Crystal, Space group, Case, Functional, Remark, Result, measured
Ag₂PbO₂ (silver plumbite), C2/c, under biaxial strain of +3% in the (001) plane, DFT-PBE, -, atomic volume 19.3 A^3/atom, unstrained Ag2PbO2 (C2/c): volume = 17.34 Å³/atom (diffraction)
GaAlO₃, Cm, +2% [001] uniaxial strain, HSE06@PBE, -, calculated electronic band gap 4.88 eV, "GaAlO3 (alloy, R-3c): band gap = 6.45 eV (film, XPS energy-loss onset)"
Sn2Pb3Ge5, I-4m2, -, DFT-PBEsol, -, E_form 0.19 eV/atom, -
AlWMo₂, P2/m, under biaxial strain of +0.8% in the (100) plane, PET-OMat-S (machine-learned potential), -, "strain energy 2.455 meV atom⁻¹; average in-plane normal stress (+ tensile, − compressive) 3.070 GPa", -
NbVC₂, R3̄m, -, DFT-r2SCAN, doubtful: it includes the strain energy of another functional's geometry, E_form -0.59 eV/atom, -
GaAl₂PAs₂, P3m1, +0.75% [0001] uniaxial strain, DFT-PBE, -, lattice constant a 3.995 Å; c-axis length 9.880 Å; density ρ 3.703 g/cm3; average nearest-neighbor distance 2.438 Å; min. As–1NN distance 2.463 Å; distance from arsenic to the furthest atom in its first coordination sphere 2.495 Å, -
Mn2IrCo, C2/m, at 7.5 GPa, DFT-r2SCAN, not the ground state, magnetic moment per atom 1.30 μ_B/atom, -
Pt2LaZn, P4/mmm, -, PET-OMAD-S (machine-learned potential), -, softest optical mode frequency at q = 0 (negative if unstable) 59.45 cm^-1, -